Simulation summary

Task: estimate the DFT-LDA result for NaBiTi2O6 (P4mm) (under biaxial strain of +0.5% in the (001) plane) (remark: without LO-TO splitting).
Answer: top optical phonon 807 cm-1

Q: What does GGA-PBE give for LiH2OCl (Cmcm) (under biaxial strain of +1.5% in the (100) plane) (remark: without LO-TO splitting)?
A: The top optical phonon is 3391 cm-1.

Task: estimate the GGA-PBEsol result for Zn2GaIn3O8 (R-3m) (remark: without LO-TO splitting).
Answer: top optical phonon 603 cm-1

Task: estimate the PET-OMat-S (machine-learned potential) result for CuCo7 (P4/mmm) (remark: without LO-TO splitting).
Answer: top optical phonon 257 cm-1

Q: What does SevenNet-0 (machine-learned potential) give for Ti4NbN5 (Immm) (remark: without LO-TO splitting)?
A: The top optical phonon is 547 cm-1.

Q: What does PET-OMat-S (machine-learned potential) give for CoNiCu2 (P3m1) (remark: without LO-TO splitting)?
A: The top optical phonon is 283 cm-1.

Task: estimate the PET-OMat-S (machine-learned potential) result for FeCo6Ni (Pm) (remark: without LO-TO splitting).
Answer: top optical phonon 277 cm-1

Q: What does GGA-PBEsol give for ZnHgS2 (P-4m2) (remark: without LO-TO splitting)?
A: The top optical phonon is 299 cm-1.

Q: What does GGA-PBEsol give for alpha-LiAlO2 (R-3m) (remark: without LO-TO splitting)?
A: The top optical phonon is 714 cm-1.

Q: What does GGA-PBEsol give for InAl2N3 (P3m1) (under biaxial strain of -1.5% in the (0001) plane) (remark: without LO-TO splitting)?
A: The top optical phonon is 795 cm-1.

Q: What does GGA-PBEsol give for Li3BN2 (I41/amd) (remark: without LO-TO splitting)?
A: The top optical phonon is 1726 cm-1.

Q: What does PBE+D3 give for zincblende GaP (under biaxial strain of +0.8% in the (001) plane) (remark: without LO-TO splitting)?
A: The top optical phonon is 356 cm-1.
Experiment gives unstrained GaP (zinc blende, F-43m) a highest zone-centre phonon of 367 cm⁻¹ (Raman spectroscopy).

Q: What does PET-MAD-S 1.6 (machine-learned potential) give for Hg6S2Se3Te (P3m1) (remark: without LO-TO splitting)?
A: The top optical phonon is 245 cm-1.

Q: What does GGA-PBEsol give for a free-standing 2D crystal of WSSe (isotropic in-plane strain of -0.75%) (remark: without LO-TO splitting)?
A: The top optical phonon is 422 cm-1.

Task: estimate the PET-OMat-S (machine-learned potential) result for CuPt-type InGaAs2 (under biaxial strain of +1.2% in the (0001) plane) (remark: without LO-TO splitting).
Answer: top optical phonon 230 cm-1

Task: estimate the PET-OMAD-S (machine-learned potential) result for Ti4ZnSnN2 (P-6m2) (remark: without LO-TO splitting).
Answer: top optical phonon 593 cm-1

Q: What does PBE+D3(BJ) give for Al4Se3S (P3m1) (remark: without LO-TO splitting)?
A: The top optical phonon is 472 cm-1.

Task: estimate the GGA-PBE result for a free-standing 2D crystal of WMoTe4 (remark: without LO-TO splitting).
Answer: top optical phonon 278 cm-1

Task: estimate the PBE+D3(BJ) result for HfZrS4 (P2/m) (+4.5% shear strain between [010] and [100]) (remark: without LO-TO splitting).
Answer: top optical phonon 329 cm-1

Task: estimate the GGA-PBE result for a free-standing 2D crystal of MnBr2 (isotropic in-plane strain of +1%) (remark: without LO-TO splitting).
Answer: top optical phonon 213 cm-1

Q: What does MACE-MPA-0 (machine-learned potential) give for Pb2RuSnO6 (P4/mmm) (remark: without LO-TO splitting)?
A: The top optical phonon is 704 cm-1.

Q: What does PET-OMat-S (machine-learned potential) give for ZrNbMo2Si4 (Pmmm) (remark: without LO-TO splitting)?
A: The top optical phonon is 402 cm-1.

Q: What does SevenNet-l3i5 (machine-learned potential) give for Ga2GeSiO7 (Cm) (remark: doubtful: it relaxed to a cell whose proportions differ from the given one's by over 8%; without LO-TO splitting)?
A: The top optical phonon is 1007 cm-1.

Q: What does rVV10 give for BN (P-6m2) (under biaxial strain of +3% in the (0001) plane) (remark: without LO-TO splitting)?
A: The top optical phonon is 1167 cm-1.
When unstrained BN (hexagonal, P63/mmc) is measured, the highest zone-centre phonon is 1370 cm⁻¹ (Lorentz oscillator parameters from literature infrared data).

Q: What does PET-OMat-S (machine-learned potential) give for TiCo3Al2 (P-3m1) (remark: without LO-TO splitting)?
A: The top optical phonon is 341 cm-1.

Task: estimate the PET-OMat-S (machine-learned potential) result for MgLi3 (P63/mmc) (remark: without LO-TO splitting).
Answer: top optical phonon 323 cm-1

Task: estimate the PET-OMat-S (machine-learned potential) result for Hf4Sn3 (P6/mmm) (remark: without LO-TO splitting).
Answer: top optical phonon 238 cm-1

Task: estimate the PBE+D3(BJ) result for 1T-HfSe2 (P-3m1) (under uniaxial strain of -1% in the [11-20] direction) (remark: without LO-TO splitting).
Answer: top optical phonon 222 cm-1

Task: estimate the SevenNet-l3i5 (machine-learned potential) result for InLiO (P4/mmm) (-2.25% biaxial strain in (001), no Poisson relaxation) (remark: without LO-TO splitting).
Answer: top optical phonon 476 cm-1

Q: What does PET-OMAD-S (machine-learned potential) give for rutile ZnF2 (under biaxial strain of +0.8% in the (001) plane) (remark: without LO-TO splitting)?
A: The top optical phonon is 494 cm-1.
When unstrained ZnF2 (rutile, P42/mnm) is measured, the highest zone-centre phonon is 522 cm⁻¹ (B2g Raman).

Task: estimate the RPBE result for SnSi7 (R3) (remark: without LO-TO splitting).
Answer: top optical phonon 462 cm-1

Task: estimate the GGA-PBE result for PdFe (Pm-3m) (remark: not the ground state; without LO-TO splitting).
Answer: top optical phonon 170 cm-1